First-principles data

| crystal | space group | case | measured | method | remark | result |
|---|---|---|---|---|---|---|
| monoclinic ZrTiSe4 | P2/m, no. 10 | substitutional Sc on the Zr site, 1/4 substitution | - | HSE06+D3(BJ) | - | electronic DOS in a window of about ±0.4 eV centered on the Fermi energy 0.149 states/eV per atom |
| trigonal Hf7ZrC3N5 | P3m1, no. 156 | - | - | DFT (PBEsol) | - | formation energy from the elements -1.45 eV atom⁻¹ |
| monoclinic Ag2BrCl3 | Pm, no. 6 | freestanding sheet, 1-layer | - | DFT-LDA | doubtful: it includes the strain energy of another functional's geometry | formation energy from the elements -0.43 eV atom⁻¹ |
| cubic BaSrPdAg | F-43m, no. 216 | substitutional Cd on the Ag site, 1/8 substitution | - | DFT (PBEsol) | - | electronic DOS in a window of about ±0.4 eV centered on the Fermi energy 0.546 states/eV per atom |
| scheelite-type potassium tetraoxotechnetate(VII) | I41/a, no. 88 | (001) surface, film 9.4 angstroms in thickness | - | r2SCAN meta-GGA | - | computed energy band gap 3.80 eV |
| trigonal Y3SeS2 | P-3m1, no. 164 | neutral interstitial N atom, supercell of 24 atoms | - | MS-B86bl | - | electronic DOS in a window of about ±0.4 eV centered on the Fermi energy 0.383 states/eV per atom |
| rhombohedral Co3Ga4 (0001) surface | R-3m, no. 166 | film 19.2 angstroms in thickness | - | HSE06 hybrid DFT | doubtful: it includes the strain energy of another functional's geometry | specific surface energy 1.47 J m-2 |
| chalcopyrite zinc germanium dinitride (110) surface | - | film 9.6 angstroms in thickness | bulk ZnGeN2 (Pna21): band gap 3.4 eV (direct) | HSEsol | - | computed minimum direct band gap 2.709 eV |
| trigonal Li2TeF6 | P-31m, no. 162 | - | - | HSE06 hybrid DFT | doubtful: it includes the strain energy of another functional's geometry | formation energy from the elements -2.49 eV atom⁻¹ |
| Mg6PtAg2 | P-3m1 | (10-11) surface, 11.0 Å film | - | HSE06 hybrid DFT | - | electronic DOS in a window of about ±0.2 eV centered on the Fermi energy 0.365 states/eV per atom |
| thortveitite-type scandium digermanate (110) surface | - | film 15.4 angstroms in thickness | - | HSE06 hybrid DFT | - | specific surface energy 0.89 J m-2 |
| hexagonal YPt2Ga | P63/mmc, no. 194 | - | - | SevenNet-l3i5 (machine-learned potential) | without LO-TO splitting | ω_max(Γ) 162 cm-1 |
| NiCuS4 | - | substitutional Cl on the S site (site 2 of 2) in a sheet, 1/24 substitution | - | r2SCAN meta-GGA | - | electronic DOS in a window of about ±0.4 eV centered on the Fermi energy 0.433 states/eV per atom |
| cementite-type Cr3C | - | - | - | DFT (PBEsol) | - | electronic DOS in a window of about ±0.4 eV centered on the Fermi energy 0.840 states/eV per atom |
| trigonal Pt3Cu2 | P-3m1, no. 164 | - | - | DFT (PBEsol) | - | bulk modulus B 240 GPa |
| monoclinic Sn6GeSi5 | Pm, no. 6 | substitutional Al on the Si site (site 3 of 5), 1/10 substitution | - | r2SCAN meta-GGA | - | substitution energy E_sub -0.06 eV |
| tetragonal In3GaP4 | I-42m, no. 121 | - | In0.75Ga0.25P (P63mc): band gap 1.6 eV (nanostructure, 10 K, photoluminescence assigned to band-to-band emission) | r²SCAN+D3(BJ)-ATM | - | computed energy band gap 1.32 eV |
| monoclinic Ni2Cu3AlIn4 | Cm, no. 8 | - | - | DFT (PBEsol) | - | formation energy from the elements -0.15 eV atom⁻¹ |
| Mn3Fe3Sn2 | Pm | - | - | OFR2 | - | electronic DOS in a window of about ±0.4 eV centered on the Fermi energy 0.788 states/eV per atom; DOS spin polarization near E_F 13.89 %; maximum site-projected spin moment 2.200 Bohr magnetons |
| monoclinic RbTlIn2I3Cl | Pm, no. 6 | - | - | HSE06 hybrid DFT | - | Hill shear modulus 4.41 GPa; Hill Young's modulus E_H 11.38 GPa; maximum zone-centre vibrational frequency of the computational cell 112.4 cm-1; ν (Hill average) 0.292; polycrystalline longitudinal elastic wave velocity v_l 1.847 km s⁻¹; S-wave velocity of the polycrystalline material 1.002 km s⁻¹ |
| monoclinic As2S2O | C2, no. 5 | - | - | rev-vdW-DF2 | - | maximum zone-centre vibrational frequency of the computational cell 537.8 cm-1 |
| Pd2AuCu2 | Cmcm | - | - | DFT (PBEsol) | doubtful: the cell and its end members may not have kept one structure | mixing energy relative to Au3Cu2 and Pd3Cu2 in the I4/mmm structure -45.04 meV/atom |
| monoclinic MgRh2PdB | P2/m, no. 10 | substitutional Au on the Pd site, 1/6 substitution | - | MACE-MPA-0 (machine-learned potential) | - | substitution energy E_sub 0.61 eV |
| monoclinic FeMn2S4 | Cm, no. 8 | substitutional Ge on the Mn site (6-fold site), 1/8 substitution | - | r2SCAN meta-GGA | - | electronic DOS in a window of about ±0.4 eV centered on the Fermi energy 0.292 states/eV per atom; DOS spin polarization near E_F 34.12 %; M_tot per cell 1.923 Bohr magnetons; maximum site-projected spin moment 4.175 Bohr magnetons |